Computed values

| Formula | Symmetry | System | Theory | Remark | Result | expt. |
|---|---|---|---|---|---|---|
| InAgSe₂ | R3̄m | -1.5% uniaxial strain along [1-100] | PET-OMAD-S (machine-learned potential) | without LO-TO splitting | maximum zone-center phonon frequency (no LO-TO splitting) 161 cm-1 | unstrained InAgSe2 (I-42d): highest zone-centre phonon 219 cm⁻¹ (single crystal, polarised far-infrared reflectivity at room temperature) |
| ordered GaSe₀.₅S₀.₅ | R3m | -1% biaxial strain in the (0001) plane | rev-vdW-DF2 | - | calculated energy band gap 1.25 eV | - |
| Lu₄N₂O₃ | C2/m | - | r2SCAN meta-GGA | - | hole conductivity effective mass (directional harmonic mean) 2.296 m_0 | - |
| AuIr₃ | Cmmm | - | r2SCAN meta-GGA | - | mass density 21.53 g/cm3; average nearest-neighbor distance 2.761 Å; unit cell dimension a 5.531 Å; length of lattice vector b 7.789 Å; cell parameter along the c axis 2.770 Å; average nearest-neighbor distance at the 12-coordinate Ir site 2.763 Å | - |
| BeO | P4₂/mnm | - | GGA-PBEsol | - | Voigt–Reuss–Hill shear modulus 128.4 GPa; E_VRH 318.5 GPa; C11 330.6 GPa; C12 135.3 GPa; C13 115.3 GPa | BeO (P63mc): Young's modulus 400 GPa (ceramic, hot pressed); BeO (bromellite, P63mc): shear modulus 161.8 GPa (ultrasonic) |
| Sc3Au2Cu | P4/mmm | - | mBEEF | - | formation energy -0.78 eV atom⁻¹ | - |
| NiRhScY | F4̄3m | - | PBEsol+DMFT | - | highest long-lived on-site d-electron moment in the paramagnetic (PM) phase 0.083 Bohr magnetons; largest instantaneous d-shell magnetic moment 1.181 Bohr magnetons; quasiparticle mass renormalization 1.150 | - |
| ordered In₀.₇₅Al₀.₂₅P₀.₇₅As₀.₂₅ | Amm2 | - | DD-RSH-CAM | - | calculated smallest direct gap 1.705 eV | - |
| Tl₂MgSiSe₄ | I4̄2m | - | GGA-PBEsol | - | lowest optical phonon frequency at Γ (imaginary shown as negative) 23.46 cm-1 | - |
| ordered PbS₀.₇₅Se₀.₂₅Te | P3m1 | - | r2SCAN+rVV10 | - | volume 30.0 A^3/atom | - |
| Ni₄W | I4/m | +1.2% uniaxial strain along [110] | PET-OMAD-S (machine-learned potential) | without LO-TO splitting | maximum zone-center phonon frequency (no LO-TO splitting) 257 cm-1 | - |
| Ga₂Ru | I4/mmm | - | PET-OMAD-S (machine-learned potential) | - | Voigt–Reuss–Hill shear modulus 87.29 GPa; E_VRH 223.0 GPa; C11 259.8 GPa; C12 140.7 GPa; C13 110.3 GPa; C33 262.8 GPa | - |
| TlRbSiSe₃ | P1 | - | SG4 | doubtful: it includes the strain energy of another functional's geometry | mixing energy relative to Tl₂SiSe₃ and Rb₂SiSe₃ in the P1̄ structure -2.025 meV per atom | - |
| Al₃Pd₂Sc₃Si | P6̄2m | - | PET-OMAD-S (machine-learned potential) | - | bulk elastic modulus 105 GPa | - |
| FrYSe2 | R-3m | +1.6% uniaxial strain along [11-20], other dimensions held | GGA-PBEsol | - | calculated smallest direct gap 2.071 eV | - |
| SnCdAsSb | R3m | +1.5% uniaxial strain along [0001] | PET-OMat-S (machine-learned potential) | - | lowest optical phonon frequency at Γ (imaginary shown as negative) 35.58 cm-1 | - |
| ZnNiLa | P4/nmm | on the lattice of LaNiAl | vdW-DF3-opt2 | - | calculated energy band gap 0.00 eV | - |
| ordered Ta₀.₂₅Nb₀.₇₅As₀.₅P₀.₅ | Cm | -3.6% biaxial strain in the (001) plane | MACE-MPA-0 (machine-learned potential) | - | strain-induced change in total energy 49.25 meV per atom; average in-plane stress (tensile positive) -13.55 GPa | - |
| K2CuAuO4 | Amm2 | - | GGA-PBEsol | - | formation energy -0.93 eV atom⁻¹ | - |
| CaTl2Cl4 | C2/m | - | r2SCAN meta-GGA | - | volume 30.1 A^3/atom | - |
| CsRbPdCuCl6 | I-4m2 | - | DFT-LDA | - | calculated energy band gap 0.00 eV | - |
| SnMn₂ | I4/mmm | - | GGA-PBEsol | - | net magnetization 1.37 μB/atom | SnMn2 (P63/mmc): saturation moment per atom 0.9 μB |
| Pb4Se2STe | Cmmm | - | MACE-MPA-0 (machine-learned potential) | doubtful: the cell and its end members may not have kept one structure | mixing energy relative to Pb₄Se₃Te and Pb₄S₃Te in the Cmmm structure -8.484 meV per atom | - |
| MnFe2Co3 | P2/m | - | rVV10+SOC | - | calculated energy band gap 0.00 eV | - |